Compound	Space group	Case	Functional	Result	experiment
Ca2AlTaO6	Fm-3m	lattice fixed to that of Sr2AlTaO6	HSE06	theoretical minimum direct energy gap 5.130 eV; median optical transition energy 10.28 eV	-
PbMg2ZnSe4	Pm	-	r2SCAN50	theoretical minimum direct energy gap 4.568 eV	-
CTe2	P42/mnm	-	HSE06+D3	theoretical minimum direct energy gap 2.354 eV	-
MgZn2F6	P-31m	-	vdW-DF-cx	theoretical minimum direct energy gap 4.855 eV	-
Pb2I3Br	P-3m1	lattice fixed to that of Ba2I3Br	HSE06	theoretical minimum direct energy gap 2.209 eV; hole effective mass mh* harmonically averaged over directions 1.345 m_0	-
SrPb5Te6	C2/m	biaxially strained by +3% in the (001) plane	LDA	theoretical minimum direct energy gap 0.923 eV	-
Al3Se2S	P3m1	at a pressure of 3 GPa	HSE06+D3(BJ)	theoretical minimum direct energy gap 3.105 eV	-
HfZr3S8	P-4m2	-	PBE0@PBE	theoretical minimum direct energy gap 2.576 eV	-
SiCl4	I-43m	at a pressure of 1.5 GPa	r2SCAN+D3(BJ)	theoretical minimum direct energy gap 6.429 eV	-
KHF2	P63/mmc	-	HSE06	theoretical minimum direct energy gap 8.663 eV; G_VRH 5.56 GPa; polycrystalline Young's modulus (Hill) 15.39 GPa; elastic stiffness constant C11 29.39 GPa; elastic stiffness constant C12 14.97 GPa; elastic stiffness constant C13 17.66 GPa	-
Ag2ZnSc2S5	Cm	-	r²SCAN	theoretical minimum direct energy gap 1.863 eV	-
Pb3SnSe4	C2/m	at a pressure of 3 GPa	HSE06	theoretical minimum direct energy gap 0.255 eV	-
C2N2Te3	Pnma	biaxially strained by +3.6% in the (100) plane	rVV10	theoretical minimum direct energy gap 1.293 eV	-
gray Se	-	+4.5% uniaxial deformation along [11-20]	rev-vdW-DF2	theoretical minimum direct energy gap 0.632 eV	unstrained Se (P3221): smallest direct gap 1.95 eV (at an unstated temperature)
Al3B2As5	Imm2	-	rSCAN	theoretical minimum direct energy gap 1.092 eV	-
La2Zr2O7	Fd-3m	at 6 GPa	HSE12	theoretical minimum direct energy gap 6.149 eV	-
Li2TeI6	R-3	-	rVV10	theoretical minimum direct energy gap 1.699 eV	-
In2BAl2P5	I-4m2	-	HSE06	theoretical minimum direct energy gap 1.429 eV; hole effective mass mh* harmonically averaged over directions 0.286 m_0	-
InGa4Al2Sb7	R3m	biaxially strained by -1.5% in the (0001) plane	HSE06	theoretical minimum direct energy gap 0.712 eV	-
In2W3O12	Pbcn	+3% biaxial strain in the (001) plane, other dimensions held	PBEsol	theoretical minimum direct energy gap 4.175 eV	-
CsRbK2Ca4P4	I4mm	-	HSE06	theoretical minimum direct energy gap 2.511 eV	-
WS2	-	2D form, both in-plane lattice constants changed by +0.5%	GLLB-SC	theoretical minimum direct energy gap 2.297 eV	-
Ba6TiO8	Fm-3m	-	GW (G0W0 from HSE06)	theoretical minimum direct energy gap 3.533 eV	-
Cd4AtI7	Cm	-	HSE06	theoretical minimum direct energy gap 2.868 eV	-
SbO2IF8	P21/c	-	DD-PBE0	theoretical minimum direct energy gap 7.567 eV	-
AlPb2NbO6	Amm2	lattice fixed to that of ScPb2NbO6	HSE06	theoretical minimum direct energy gap 3.515 eV	-
Ti5Pt4NiGe5	R3m	-	PBEsol	theoretical minimum direct energy gap 1.209 eV	-
C6H6AlIO2	P-1	-	HSE06+D3	theoretical minimum direct energy gap 4.215 eV	-
B8 BaO	-	-2.4% biaxial strain parallel to (11-20), zero out-of-plane strain	PBEsol	theoretical minimum direct energy gap 2.369 eV	unstrained BaO (NaCl type, Fm-3m): smallest direct gap 3.98 eV (single crystal, 2 K, direct gap at X point)
KBaTeF	P4/nmm	-	PBEsol	theoretical minimum direct energy gap 2.081 eV	-
β-quartz SiO2	-	+2.4% uniaxial deformation along [0001]	HSE06	theoretical minimum direct energy gap 7.569 eV; strain energy 2.704 meV atom⁻¹; uniaxial normal stress (compression negative) 2.722 GPa	unstrained SiO2 (P42/mnm): optical gap 8.75 eV (single crystal, 290 K, optical absorption threshold)
Cd3Zn5Te8	R3m	-	BEEF-vdW	theoretical minimum direct energy gap 0.772 eV	-